We ran GGA-PBEsol on a (1 0 0)-oriented surface of RuThSi₃ (No. 107) (slab thickness = 4.2 Å) and found that its surface energy is 1.69 J/m2.
When a (1 0 0)-oriented surface of NiPt₂Ta (No. 59) (slab thickness = 4.4 Å) is calculated with BLYP, the density of states within about 0.2 eV of the Fermi level is 0.960 states/eV per atom.
We ran PET-OMat-S (machine-learned potential) on a (101̄0)-oriented surface of EuMg₂ (No. 194) (slab thickness = 10.8 Å) and found that its surface energy is 0.57 J/m2.
When a (112̄0)-oriented surface of InLi₂RbCl₆ (No. 148) (slab thickness = 6.4 Å) is calculated with vdW-DF-C09 (remark: doubtful: it includes the strain energy of another functional's geometry), the surface energy is 0.30 J/m2.
When a (1 0 0)-oriented surface of PdBaP (No. 109) (slab thickness = 8.7 Å) is calculated with HSE12, the calculated band gap is 0.00 eV.
We ran GGA-PBEsol on a neutral S vacancy (site 2 of 4) in a sheet of ScPS4 (36-atom cell) (remark: doubtful) and found that its electron affinity is 4.60 eV.
We ran SOGGA on a rhenium atom occupying a tantalum lattice site (ReTa) in wolframite-type TaGaO₄ (1 out of 4) and found that its net spin moment of the cell is 2 μB and its largest spin moment on one atom is 1.442 μB.
When a neutral fluorine interstitial defect (Fᵢ) in Zn₃HgCd₃S₇ (No. 160) (42-atom supercell, referenced to the pure elements) is calculated with GGA-PBEsol, the formation energy is -1.64 eV.
We ran r2SCAN+rVV10 on a (1 0 0)-oriented surface of Al₅Co₄Ir (No. 65) (slab thickness = 8.1 Å) and found that its surface energy is 2.61 J/m2.
When an iron atom occupying a nickel lattice site (FeNi) in Zn₅NiPd (No. 123) (1 out of 4) is calculated with GGA-PBEsol (remark: doubtful), the net spin moment of the cell is 1.244 μB.
When Zr substituting for La (4-fold site) in La3Rh2 (R-3) (1 in 18) is calculated with GGA-PBEsol, the density of states within about 0.4 eV of the Fermi level is 0.832 states/eV per atom.
When an iridium atom occupying a ruthenium lattice site (IrRu) in AlNiRuNb (No. 119) (1 out of 8) is calculated with HSE (remark: doubtful: it includes the strain energy of another functional's geometry), the substitution energy is -0.28 eV.
When Sc6Te2Se (C2/m) is calculated with SCAN+rVV10, the density of states within about 0.2 eV of the Fermi level is 0.715 states/eV per atom.
We ran GGA-PBEsol on a (1 0 0)-oriented surface of Au₅Pd₄ (No. 139) (slab thickness = 17.0 Å) and found that its surface energy is 1.73 J/m2.
When Sc₅SiTe₅ (No. 12) is calculated with r²SCAN, the lattice constant a is 12.98 Å, the lattice constant b is 5.806 Å, the lattice constant c is 8.177 Å, the density is 5.068 g/cm³, the mean distance to the nearest neighbour is 2.812 Å and the β of the conventional cell is 108.7 °.
When Ba3CrN3 (P63/m) is calculated with r²SCAN, the lattice constant a is 8.339 Å and the lattice constant c is 5.446 Å. Measurements on Ba3CrN3 (P63/m) find a = 8.201, c = 5.497 Å (single crystal, single-crystal X-ray diffraction).
We ran GGA-PBEsol on a slab model of the (001) surface of MnO₂ (approximately 10 Å thick, with Se on the outermost O sites) and found that its density of states within about 0.2 eV of the Fermi level is 0.435 states/eV per atom, its spin polarisation near the Fermi level is -2.53 % and its largest spin moment on one atom is 2.577 μB.
We ran r2SCAN+SOC on SnAgYTe₃ (No. 11) and found that its hole mass (harmonic mean over directions) is 0.436 m_e.
When a two-dimensional (2D) nanosheet of ordered LaSe₀.₅S₀.₅Te₂ (No. 38) (1-layer-thick film) is calculated with MS0 (remark: doubtful: it includes the strain energy of another functional's geometry), the formation energy is -1.38 eV/atom.
When a two-dimensional (2D) nanosheet of Ga₄In₂Te₅Se (No. 8) (1-layer-thick film) is calculated with r2SCAN+D3(BJ) (remark: doubtful), the electron affinity is 3.50 eV.
When AgPtZr₄ (No. 123) is calculated with GGA-PBEsol, the elastic constant C33 is 152.0 GPa, the elastic constant C44 is 74.51 GPa, the Poisson's ratio (Hill average) is 0.322, the longitudinal speed of sound in a polycrystal is 4.660 km/s, the transverse speed of sound in a polycrystal is 2.388 km/s and the elastic Debye temperature is 293.1 K.
We ran GGA-PBEsol on ordered PbS₀.₂₅Te₀.₂₅Se₀.₅ (No. 123) and found that its volume is 29.1 Å³/atom.
We ran r²SCAN on a sodium atom occupying a strontium lattice site (NaSr) (next to 12 Rh and 6 Zn) in Zn₅Rh₅Sr₂ (No. 47) (1 out of 4) and found that its substitution energy is 1.76 eV.
We ran PET-OMat-S (machine-learned potential) on a neutral missing zinc atom (VZn) in ordered Mg₀.₅Zn₀.₅Se₀.₅Te₀.₅ (No. 160) (28-atom supercell, referenced to the pure elements) and found that its formation energy is 2.51 eV.
When Ga₂B₃P₅ (No. 8) is calculated with LDA, the formation energy is -0.25 eV/atom.
When a zinc atom occupying a manganese lattice site (ZnMn) in full-Heusler GaMnCo₂ (1 out of 8) is calculated with r²SCAN (remark: doubtful), the net spin moment of the cell is 35.66 μB.
We ran GGA-PBEsol on neutral antisite phosphorus on the aluminum sublattice (PAl) in ordered Ga₀.₅Al₀.₅P₀.₇₅Sb₀.₂₅ (No. 5) (calculated in a cell of 32 atoms) and found that its calculated gap between filled and empty levels is 0.000 eV.
When a chlorine atom occupying a sulfur lattice site (ClS) (site 1 of 3) in InTi₃S₆ (No. 164) (1 out of 24) is calculated with HSE (remark: doubtful: it includes the strain energy of another functional's geometry), the substitution energy is 0.02 eV.
When PtZrS₃Te (No. 156) is calculated with r2SCAN+rVV10, the lattice constant a is 3.721 Å and the lattice constant c is 11.50 Å.
When WPd12Sn3 (P4/mmm) is calculated with HSE, the formation energy is -0.50 eV/atom.
We ran SevenNet-0 (machine-learned potential) on InSc₂Y₃N₆ (No. 65) and found that its volume is 13.5 Å³/atom.
When a gallium atom occupying a germanium lattice site (GaGe) (4-fold site) in IrBaGe₃ (No. 107) (1 out of 15) is calculated with r²SCAN, the lattice constant a is 4.566 Å, the lattice constant c is 10.24 Å, the mean distance from the doped site to its 4 nearest neighbours is 2.678 Å and the change in volume per atom is 0.214 %.